DFT results

Sb3S4 (P63/m) was studied in SG4, where its formation energy equals -0.1 eV per atom.
Within hybrid DFT (HSE06), Th2CrSnN2As2 (P-4m2) (remark: doubtful: it includes the strain energy of another functional's geometry) is found to have a formation energy of -1.1 eV per atom.
LaO2 (P42/mnm) was studied in SevenNet-l3i5 (machine-learned potential), where its formation energy equals -2.5 eV per atom.
Hf2Zr2Se7Te (Pm) was studied in rev-vdW-DF2, where its formation energy equals -1.3 eV per atom.
Within vdW-DF, LaSb (P63/mmc) (remark: doubtful: it includes the strain energy of another functional's geometry) is found to have a formation energy of -1.0 eV per atom. As measured, LaSb (Fm-3m) has a formation enthalpy of -261.1 kJ/mol, or -1.353 eV/atom (300 K, direct-reaction isoperibol calorimetry).
Within DFT (r2SCAN), Be2Pb2SSe3 (P3m1) is found to have a formation energy of -0.6 eV per atom.
PtPdSi2 (P21/m) was studied in DFT (PBEsol), where its formation energy equals -0.7 eV per atom.
TaNbW2 (Pmmm) was studied in DFT (r2SCAN), where its formation energy equals -0.1 eV per atom.
NiSiS (Pca21) was studied in hybrid DFT (HSE06), where its formation energy equals -0.5 eV per atom.
SrCu2SbF8 (P-1) was studied in SevenNet-l3i5 (machine-learned potential), where its formation energy equals -2.3 eV per atom.
Within DFT (r2SCAN), MnZnF4 (P1) (remark: not the ground state) is found to have a formation energy of -2.7 eV per atom.
CeZnMg (P63/mmc) was studied in SevenNet-l3i5 (machine-learned potential), where its formation energy equals -0.2 eV per atom.
Within DFT (r2SCAN), NbFeSb (P63mc) (remark: doubtful: it includes the strain energy of another functional's geometry) is found to have a formation energy of 0.0 eV per atom.
Within MACE-MPA-0 (machine-learned potential), Ni2CuIn4 (R-3m) is found to have a formation energy of 0.0 eV per atom.
Pt3ZnSb2 (Cmcm) was studied in DFT (PBEsol), where its formation energy equals -0.4 eV per atom.
Zr8Ir5RhCo2 (Cm) was studied in vdW-DF2 (remark: doubtful: it includes the strain energy of another functional's geometry), where its formation energy equals -0.7 eV per atom.
Within DFT (PBEsol), La2HfRh4Ge3 (P-4m2) is found to have a formation energy of -0.9 eV per atom.
Within DFT (PBEsol), AuVO3 (R-3) is found to have a formation energy of -1.4 eV per atom.
Within r2SCAN+SOC, KRb5Ag2Br4 (C2/m) is found to have a formation energy of -1.3 eV per atom.
PbH3F (Pnma) was studied in rVV10, where its formation energy equals -0.2 eV per atom.
Cu2InO4 (I41/a) was studied in MACE-MPA-0 (machine-learned potential), where its formation energy equals -1.0 eV per atom.
Au2TeBr6 (R-3) was studied in MACE-MPA-0+D3(BJ) (machine-learned potential), where its formation energy equals -0.4 eV per atom.
Within DFT (PBEsol), ScTa2Sn4 (I4/mmm) is found to have a formation energy of 0.0 eV per atom.
Within DFT (PBEsol), Pb4STe3 (R3m) is found to have a formation energy of -0.4 eV per atom.
Within DFT-LDA, Pt2CuAl (Pmmm) is found to have a formation energy of -0.7 eV per atom.
Within DFT (PBEsol), Nb3InN (Cmcm) is found to have a formation energy of -0.6 eV per atom.
Hf4SnBN4 (I4/m) was studied in DFT-LDA (remark: doubtful: it includes the strain energy of another functional's geometry), where its formation energy equals -1.3 eV per atom.
SrCaZn2Cl8 (I-4) was studied in PET-OMat-S (machine-learned potential), where its formation energy equals -2.0 eV per atom.
Within MS1, Hf4GaO8 (F-43m) is found to have a formation energy of -2.9 eV per atom.
Mg3HfAu4 (P4/mmm) was studied in DFT (PBEsol), where its formation energy equals -0.6 eV per atom.
Within MACE-MPA-0 (machine-learned potential), Sr5O4Se (C2/m) is found to have a formation energy of -2.6 eV per atom.
Within SevenNet-0 (machine-learned potential), BaB2PbO6 (R-3) is found to have a formation energy of -2.2 eV per atom.